Task: estimate the CHGNet 0.3.0 (machine-learned potential) result for Fe3ScO6 (R3) (remark: without LO-TO splitting).
Answer: highest-frequency Γ mode without LO–TO splitting 568 cm-1

Q: What does GW (G₀W₀@LDA) give for AlGa2P3 (P3m1)?
A: The theoretical band gap is 2.18 eV.

Task: estimate the optB86b-vdW result for CuSiN2 (P-6m2).
Answer: volume 10.8 Å3/atom

Q: What does DFT (PBE) give for BaSrHf2O6 (P4/mmm)?
A: The average electron effective mass is 0.49 m0.

Q: What does SevenNet-l3i5 (machine-learned potential) give for VZnNa2O4 (P-6m2)?
A: The elastic stiffness constant C44 is 30.98 GPa and the ν (Hill average) is 0.404.

Task: estimate the r2SCAN+D3(BJ)-ATM+SOC result for cubic NaTaO3 (Pm-3m) (at 4 GPa).
Answer: volume 12.0 Å3/atom
When NaTaO3 (Pm-3m) at ambient pressure is measured, the volume is 12.15 Å³/atom (diffraction).

Task: estimate the HSE06@PBE result for ordered Sn0.25Ge0.5Si0.25O2 (Cmmm) (uniaxial strain ∥ [100]: -1%).
Answer: theoretical lowest direct band-gap energy E_dir 3.726 eV

Task: estimate the DFT (PBEsol) result for D03 GaFe3 (Fm-3m) (remark: without LO-TO splitting).
Answer: highest-frequency Γ mode without LO–TO splitting 286 cm-1

Task: estimate the rev-vdW-DF2 result for SnSi3C2Ge2 (P3m1).
Answer: volume 16.0 Å3/atom

Q: What does DFT (r2SCAN) give for anatase-type ZrO2 (I41/amd) ((001) in-plane biaxial strain of +2%, no out-of-plane cell relaxation) (remark: without LO-TO splitting)?
A: The highest-frequency Γ mode without LO–TO splitting is 562 cm-1.
Measurements on unstrained ZrO2 (monoclinic, P21/c) find a highest zone-centre phonon of 757 cm⁻¹ (highest Raman-active mode, Raman spectroscopy).

Task: estimate the DFT (PBEsol) result for ordered Sn0.5Si0.5O2 (P2) (+2% [010] uniaxial strain, lateral dimensions fixed).
Answer: average electron effective mass 0.47 m0

Task: estimate the DFT (PBEsol) result for MoCrN2 (P-3m1) (remark: without LO-TO splitting).
Answer: highest-frequency Γ mode without LO–TO splitting 649 cm-1